{"compound": "In2AlPAs2", "space_group": "Cm", "system": "(010) surface, 8.3 Å film", "method": "LDA", "ionization potential (IP) [eV]": 5.37}
{"compound": "GaScO3", "space_group": "P3m1", "system": "sheet, 1 layer", "method": "PBEsol", "remark": "doubtful", "ionization potential (IP) [eV]": 6.16}
{"compound": "AlVO4", "space_group": "I-4m2", "system": "(100) surface, 3.7 Å film", "method": "PBEsol+U", "ionization potential (IP) [eV]": 7.80}
{"compound": "monoclinic ordered Ge0.5Si0.5O2", "space_group": "Pc", "system": "(010) facet, 10.2 Å thick layer", "method": "PBE0@PBE", "ionization potential (IP) [eV]": 9.74}
{"compound": "alpha-F2HK", "system": "(100) facet, 13.7 Å thick layer", "method": "r²SCAN", "ionization potential (IP) [eV]": 8.67}
{"compound": "BiSb5Te9", "space_group": "Cm", "system": "sheet, 2 layers", "method": "PBE+D3(BJ)", "ionization potential (IP) [eV]": 4.72}
{"compound": "orthorhombic AlNbO4", "space_group": "Pbcn", "system": "(010) facet, 5.6 Å thick layer", "method": "r²SCAN", "ionization potential (IP) [eV]": 7.76}
{"compound": "alpha-MoO3", "space_group": "Pnma", "system": "2D sheet, thickness 1 layer", "expt.": "MoO3 (Pnma): ionisation energy = 9.5 eV", "method": "LDA", "ionization potential (IP) [eV]": 8.74}
{"compound": "monoclinic ordered GeS0.25Se0.25Te0.5", "space_group": "Pm", "system": "2D sheet, 2-layer slab", "method": "rev-vdW-DF2", "remark": "doubtful", "ionization potential (IP) [eV]": 4.76}
{"compound": "AgP2BiSe6", "space_group": "R-3", "system": "sheet, 2 layers", "method": "PBE+D3(BJ)", "ionization potential (IP) [eV]": 5.43}
{"compound": "2H-S2Sn", "space_group": "P-3m1", "system": "2D sheet, thickness 1 layer", "expt.": "S2Sn (P-3m1): ionisation energy = 6.44 eV (single crystal, 300 K, slight surface contamination, possible band bending, XPS)", "method": "LDA", "ionization potential (IP) [eV]": 6.93}
{"compound": "rhombohedral ordered Ga0.5Al0.5P", "space_group": "R3m", "system": "(11-20) facet, 5.8 Å thick layer", "method": "PBE+D3(BJ)", "ionization potential (IP) [eV]": 5.59}
{"compound": "tetragonal InN3ScY", "space_group": "I4mm", "system": "(110) facet, 4.7 Å thick layer", "method": "PBEsol", "ionization potential (IP) [eV]": 3.61}
{"compound": "β-NaFeO2-type MgN2Si", "system": "(010) facet, 9.7 Å thick layer", "method": "PBEsol", "ionization potential (IP) [eV]": 5.54}
{"compound": "Mo2S6W", "system": "2D sheet", "method": "LDA", "ionization potential (IP) [eV]": 6.11}
{"compound": "rhombohedral MoSTe", "space_group": "R3m", "system": "2D sheet, 2-layer slab", "method": "HSE06", "remark": "doubtful", "ionization potential (IP) [eV]": 6.25}
{"compound": "lautite (AsCuS)", "space_group": "Pnma", "system": "(100) facet, 11.3 Å thick layer", "method": "PBEsol", "ionization potential (IP) [eV]": 4.38}
{"compound": "rhombohedral Br6CdGe", "space_group": "R3", "system": "2D sheet, thickness 1 layer", "method": "LDA", "ionization potential (IP) [eV]": 6.84}
{"compound": "monoclinic SSeSn", "space_group": "P21/m", "system": "2D sheet, thickness 1 layer", "method": "PBE+D3(BJ)", "ionization potential (IP) [eV]": 6.06}
{"compound": "β-Li3Sb", "system": "(110) facet, 9.3 Å thick layer", "expt.": "Li3Sb (α, Na3As type, P63/mmc): ionisation energy = 3.9 eV (photoemissive threshold)", "method": "PBE", "ionization potential (IP) [eV]": 3.78}
{"compound": "CaH4CdO4", "space_group": "P2/m", "system": "sheet, 1 layer", "method": "HSE06@PBE", "ionization potential (IP) [eV]": 5.90}
{"compound": "orthorhombic H2Sr", "system": "(001) facet, 14.4 Å thick layer", "method": "optB88-vdW", "ionization potential (IP) [eV]": 4.63}
{"compound": "GaP", "system": "(110) film, about 10 Å thick", "method": "rev-vdW-DF2", "ionization potential (IP) [eV]": 5.47}
{"compound": "rutile SnO2", "space_group": "P42/mnm", "system": "(100) surface, 12.1 Å film", "expt.": "SnO2 (rutile, P42/mnm): ionisation energy = 8.5 eV", "method": "revTPSS", "ionization potential (IP) [eV]": 8.03}